DFT results

Q: What does mTASK give for Ag2SnCl6 in R-3 (biaxial ε∥ = -2%, (0001) plane) (remark: doubtful)?
A: The direction-averaged hole mass mh (harmonic mean) is 2.622 m0.

Task: estimate the SOGGA11 result for Np in P4/nmm (biaxial ε∥ = +1.2%, (001) plane).
Answer: average volume per atom 16.9 Å^3/atom
In the lab, unstrained Np (Pnma) shows a volume of 19.22 Å³/atom (diffraction).

Q: What does r2SCAN give for GePb3 in Pmmn?
A: The average volume per atom is 36.8 Å^3/atom.

Q: What does r2SCAN give for L12 LaSn3?
A: The average volume per atom is 27.6 Å^3/atom.
When it is measured, the volume is 27.17 Å³/atom (diffraction).

Q: What does MACE-MPA-0 (machine-learned potential) give for B2 TiRu in Pm-3m (+0.75% strain applied along the [111] axis)?
A: The average volume per atom is 14.6 Å^3/atom.
Experimentally, unstrained TiRu (Pm-3m) has a volume of 14.42 Å³/atom (diffraction).

Task: estimate the SOGGA11 result for Cu2MnGeS4 in I-42m.
Answer: net magnetization 0.62 μB/atom

Task: estimate the HSE06 result for NbCo3NiAg in R3m (P = 6 GPa).
Answer: average volume per atom 12.7 Å^3/atom

Task: estimate the WC result for SrLuCuS2Se in Cmcm (remark: doubtful: it includes the strain energy of another functional's geometry).
Answer: E_f -1.72 eV/atom

Q: What does PBEsol give for KCo2Se2 in I4/mmm?
A: The mean density of states in a window of roughly ±0.2 eV centred on EF is 0.791 states/eV per atom, the near-EF spin polarization is 31.99 %, the maximum local spin moment is 0.790 Bohr magnetons, the MAE (positive for easy axis) is -0.223 meV per atom, the volumetric magnetocrystalline anisotropy Kmc (positive for easy axis, negative for easy plane) is -1.891 MJ/m³ and the atomic orbital magnetic moment (most magnetic element) is 0.019 Bohr magnetons.
As measured, it has an ordered moment of 0.72 μB (single crystal, for Co, SQUID-VSM magnetisation).

Q: What does r2SCAN give for BaW7O9 in P4/mmm (on the lattice of BaNb7O9)?
A: The mean distance to the closest neighbouring atom is 2.135 Å and the average distance from the W site to its first coordination shell is 2.105 Å.

Task: estimate the PBEsol result for Pb2Hg3SnS6 in P3m1.
Answer: E_f -0.29 eV/atom

Q: What does rev-vdW-DF2 give for MoReS2Te2 in Imm2 (biaxial ε∥ = +1.6%, (001) plane)?
A: The mean density of states in a window of roughly ±0.4 eV centred on EF is 0.443 states/eV per atom.